With DFT-HSE06, we obtain for monoclinic AlGePd$_{2}$ (P2$_{1}$/c, monoclinic) (fixed Pd$_{2}$AlSn cell) a calculated band gap of 0.0 eV.

Calculations on Sn2Ge5Se7 (R-3m) (-3% biaxial strain in the (0001) plane) with DFT-PBEsol yield a calculated band gap of 0.0 eV.

Calculations on rhombohedral BiRbS$_{2}$ (R3m, rhombohedral) with DFT-r2SCAN yield a shear modulus (Hill average) of 22.31 GPa, a Young's modulus (Hill average) of 56.65 GPa, an elastic constant C11 of 71.50 GPa, an elastic constant C12 of 27.20 GPa and an elastic constant C13 of 23.99 GPa.

Calculations on tetragonal Bi$_{2}$ClHoO$_{4}$ (P4/mmm, tetragonal) with DFT-HSE06 yield a calculated band gap of 2.4 eV.

With DFT-r2SCAN, we obtain for rhombohedral AsSbSc$_{2}$ (R-3m, rhombohedral) a formation energy of -1.4 eV per atom.

With DFT-PBEsol, we obtain for monoclinic Cd$_{2}$O$_{8}$Sn$_{3}$ (C2/m, monoclinic) a volume of 14 Å³ per atom.

With DFT-PBEsol, we obtain for rhombohedral Ge$_{2}$Mg$_{2}$Si (R3m, rhombohedral) a volume of 24 Å³ per atom.

Calculations on orthorhombic MoNbReSe$_{8}$W (Pmm2, orthorhombic) with DFT (LDA) yield a density of states within about 0.4 eV of the Fermi level of 0.416 states/eV per atom.

Calculations on hexagonal CoHf$_{3}$SSeTi$_{3}$ (P-6, hexagonal) ((0001) in-plane biaxial strain of +1.6%) with HISS+SOC yield a density of states within about 0.2 eV of the Fermi level of 0.384 states/eV per atom.

Calculations on hexagonal tantalum disulphide (TaS$_{2}$) (P-6m2, hexagonal) (fixed TaSe$_{2}$ cell) with r2SCAN+D3(BJ) yield a mean distance to the nearest neighbour of 2.505 Å and a mean distance from the S site to its 3 nearest neighbours of 2.505 Å.

Calculations on Na4AlGaF10 (C2/m) (+5.4% shear strain between [100] and [010]) with HSE06+BSE yield a binding energy of the lowest direct exciton of 2.260 eV, an energy of the lowest bright exciton of 6.422 eV, an onset of strong absorption (10 per μm) of 6.312 eV, a reflectance at 589 nm of 2.987 % and a refractive index at 589 nm of 1.418.

Calculations on CaLaZn (I4mm) with vdW-DF-C09 yield a formation energy of -0.1 eV per atom.

Calculations on cubic europium hexaboride (EuB$_{6}$) (Pm-3m, cubic) with DFT-HSE06 yield a net magnetic moment of 1.0 μB per atom. Experimentally, it has a net moment of 1 μB/atom.

Calculations on trigonal C$_{6}$N$_{6}$Na$_{2}$Pt (P-31m, trigonal) ((0001) in-plane biaxial strain of +1.5%) with DFT-PBEsol yield an energy relative to the unstrained cell of 0.294 meV/atom and a mean in-plane stress, positive in tension of 0.283 GPa.

With MGGAC, we obtain for rhombohedral Mg$_{4}$Se$_{5}$Sn (R-3m, rhombohedral) (+3.38% shear, axes [0001] and [11-20]) a calculated smallest direct gap of 2.355 eV.

Calculations on orthorhombic F$_{6}$NO$_{2}$Pt (Cmmm, orthorhombic) (at 8 gigapascals) with r2SCAN+D3(BJ) yield a reflectance at 589 nm of 14.44 %, a refractive index at 589 nm of 2.118, an extinction coefficient at 589 nm of 0.424, a refractive index at 193 nm of 2.217 and an extinction coefficient at 193 nm of 0.783.

With MACE-MPA-0 (machine-learned potential), we obtain for trigonal neptunium trihydride (NpH$_{3}$) (P-3m1, trigonal) ((0001) in-plane biaxial strain of +2.4%) (remark: doubtful) a volume of 10 Å³ per atom.

Calculations on rhombohedral Co$_{2}$Ni$_{2}$Pt$_{3}$ (R3m, rhombohedral) with SevenNet-l3i5 (machine-learned potential) yield a volume of 14 Å³ per atom.

Calculations on trigonal Pb$_{2}$SSe$_{2}$Sn (P-3m1, trigonal) with DFT-HSE06 yield a calculated band gap of 0.4 eV.

With DFT-r2SCAN, we obtain for monoclinic Au$_{4}$Cd$_{3}$Zr$_{2}$ (C2/m, monoclinic) a mean distance from the Cd site to its first shell of neighbours of 3.073 Å.

Calculations on tetragonal Ba$_{2}$P$_{3}$Pd$_{2}$Pt$_{2}$ (I-4m2, tetragonal) (fixed Ca$_{2}$Pt$_{2}$Pd$_{2}$P$_{3}$ cell) with AM05 yield a density of states within about 0.2 eV of the Fermi level of 0.497 states/eV per atom.

Calculations on tetragonal Cu$_{9}$Mn$_{2}$Sb (P4/mmm, tetragonal) (at 1.5 gigapascals) with DFT-r2SCAN yield a volume of 13 Å³ per atom.

Calculations on trigonal Ba$_{3}$SSe$_{2}$ (P-3m1, trigonal) ((11-20) in-plane biaxial strain of -1%) with DFT-r2SCAN yield a calculated smallest direct gap of 2.559 eV.

Calculations on W3Cr2 (P4/mmm) with mBEEF yield a formation energy of 0.1 eV per atom.